{"formula": "Sr2ZrTiO6", "sg": "P4mm", "case": "at 2 GPa", "xc": "PET-MAD-S 1.6 (machine-learned potential)", "cell volume per atom [A^3/atom]": 13.0}
{"formula": "Ga2AlAs3", "sg": "Imm2", "case": "+0.8% [010] uniaxial strain", "xc": "PBEsol", "longest As–X distance (X = first-shell neighbor) [Å]": 2.473, "mean transverse strain ε_trans [%]": -0.204}
{"formula": "Ni3Ag3Sn2", "sg": "P4mm", "xc": "MACE-MPA-0 (machine-learned potential)", "cell volume per atom [A^3/atom]": 16.2}
{"formula": "ScAsO4", "sg": "I-4", "xc": "SevenNet-l3i5+D3(BJ) (machine-learned potential)", "formation energy from the elements [eV/atom]": -2.13}
{"formula": "HfTaSe4", "case": "ultrathin sheet", "xc": "PBE", "cell parameter a [Å]": 3.617, "b-axis lattice constant [Å]": 6.291, "nearest-neighbor distance averaged over all atoms [Å]": 2.630, "distance between the outermost atomic planes [Å]": 3.256, "minimum distance from Ta to its nearest neighbors [Å]": 2.619, "longest Ta–X distance (X = first-shell neighbor) [Å]": 2.628}
{"formula": "HfGeO4", "sg": "Cmmm", "xc": "PBE", "theoretical min. direct gap [eV]": 1.505}
{"formula": "ordered Sc0.875In0.125N", "sg": "Cmmm", "xc": "PBE", "cell volume per atom [A^3/atom]": 11.7}
{"formula": "TiNb3Al2C2", "sg": "P-3m1", "xc": "PBEsol", "DOS within ~0.4 eV of E_F [states/eV per atom]": 0.376}
{"formula": "Hf2TiC3", "sg": "P-3m1", "xc": "MS2", "formation energy from the elements [eV/atom]": -0.94}
{"formula": "NiCu5", "sg": "C2/m", "case": "ε_biax = +2% in the (001) plane", "xc": "r2SCAN", "longest Ni–X distance (X = first-shell neighbor) [Å]": 2.567, "strain along the (001) plane normal [%]": -1.391}
{"formula": "ordered GaSe0.5S0.5", "case": "ultrathin sheet", "xc": "r2SCAN", "m_h* (harmonic average over directions) [m0]": 3.113}
{"formula": "KMo3S3", "sg": "P63/m", "xc": "CHGNet 0.3.0 (machine-learned potential)", "cell volume per atom [A^3/atom]": 22.0}
{"formula": "CaMg4Ta", "sg": "P-6m2", "xc": "MACE-MPA-0 (machine-learned potential)", "elastic constant C44 [GPa]": 3.73}
{"formula": "ordered W0.5Mo0.5S2", "case": "ultrathin sheet, +1% equibiaxial in-plane strain", "xc": "PBE", "ionisation energy [eV]": 5.75}
{"formula": "Li2SrSnS4", "sg": "I-42m", "case": "P = 1 GPa", "xc": "PBEsol", "remark": "doubtful", "CBM effective mass [m0]": 0.71}
{"formula": "ordered Ge0.5Si0.5O2", "sg": "P2_1", "xc": "mBJ", "CBM effective mass [m0]": 0.73}
{"formula": "Pt2Si", "sg": "P6_3/mmc", "xc": "PBE", "remark": "doubtful", "cell length c [Å]": 6.305}
{"formula": "PtMoSe4", "sg": "P2/m", "xc": "GFN1-xTB (tight binding)", "remark": "doubtful: it relaxed to a cell whose proportions differ from the given one's by over 8%", "DOS within ~0.2 eV of E_F [states/eV per atom]": 0.758, "Hill shear modulus [GPa]": 17.77, "isotropic Young's modulus in the Voigt–Reuss–Hill (VRH) scheme [GPa]": 46.58, "Poisson's ratio ν_H in the Hill approximation": 0.310}
{"formula": "Sn2GeSi5", "sg": "R3m", "xc": "PBE0", "theoretical min. direct gap [eV]": 1.019}
{"formula": "ordered In0.5Ga0.5S", "sg": "Pm", "xc": "PBE+D3(BJ)", "CBM effective mass [m0]": 0.19}
{"formula": "InGa5As5Sb", "sg": "P3m1", "case": "ε_biax = +2.4% in the (0001) plane", "xc": "r2SCAN", "strain energy [meV per atom]": 12.41, "average in-plane stress (σ_xx + σ_yy)/2 (tensile > 0) [GPa]": 3.260}
{"formula": "fcc Pt", "case": "P = 4 GPa", "xc": "r2SCAN", "cell volume per atom [A^3/atom]": 15.1, "experiment": "Pt (Fm-3m) at ambient pressure: volume 15.09 Å³/atom (diffraction)"}
{"formula": "Sn2GeSiO8", "sg": "Cmmm", "case": "biaxially strained by +4.5% in the (001) plane, cell otherwise fixed", "xc": "rigid-ion Morse (force field)", "strain energy [meV per atom]": 66.20, "average in-plane stress (σ_xx + σ_yy)/2 (tensile > 0) [GPa]": 19.94}
{"formula": "Gd4NiAs", "sg": "P4/mcc", "xc": "PBE+U", "magnetization M [μB per atom]": 5.17}